DFT (PBE) run on ordered PbS0.75Se0.25 (space group P2/c, monoclinic) (remark: doubtful) finished: directionally averaged hole effective mass (harmonic mean) = 0.135 m₀
DFT (PBEsol) run on Ba2CuO2Cl (space group R-3m, rhombohedral), ε_biax = +1% in the (0001) plane (remark: without LO-TO splitting) finished: maximum zone-center phonon frequency (no LO-TO splitting) = 645 cm⁻¹
DFT (PBE) run on ordered Ge0.25Si0.75O2 (space group R3m, rhombohedral) finished: volume per atom = 18.2 Å^3/atom
mBJ run on Ti5SiN8 (space group F-43m, cubic), ε_biax = -2% in the (001) plane finished: computed energy gap = 1.05 eV
DFT (PBE) run on Fe5B2Si (space group I4/mcm, tetragonal), ε_biax = -1.6% in the (001) plane finished: net spin moment = 1.05 μB/atom [experiment: unstrained Fe5B2Si (tetragonal Cr5B3-type, I4/mcm): saturation moment per atom = 1.169 μB (powder, 10 K, M(H) magnetisation)]
WC run on TiIn (space group P4/mmm, tetragonal), -0.75% uniaxial strain parallel to [100] finished: computed energy gap = 0.00 eV
DFT (PBEsol) run on Ni3AgAl4 (space group Cmmm, orthorhombic) finished: longest Ni–X distance (X = first-shell neighbor) = 3.113 Å
DFT (PBEsol) run on Mn3O4 (space group Fdd2, orthorhombic) finished: largest local magnetic moment (spin contribution) = 4.128 μB [experiment: Mn3O4 (hausmannite, I41/amd): ordered moment = 3.78 μB (for Mn, 29 K, tetrahedral A site)]
PET-OMAD-S (machine-learned potential) run on WReO6 (space group P4/mmm, tetragonal), uniaxial [001] strain of +3%, laterally clamped finished: energy relative to the unstrained structure = 21.34 meV per atom, uniaxial stress (+ tensile, − compressive) = 16.11 GPa
DFT (PBE) run on Ti2CdP2 (space group P4mm, tetragonal), P = 10 GPa finished: N(E) within ~0.2 eV of E_F = 0.866 states/eV per atom
AM05 run on Rb2PbCdI6 (space group P4/mmm) finished: volume per atom = 47.0 Å^3/atom
HSE06 hybrid DFT run on Ge5Si7 (space group P3m1, trigonal), ε_biax = -1% in the (10-10) plane finished: computed lowest direct band-gap energy E_dir = 0.887 eV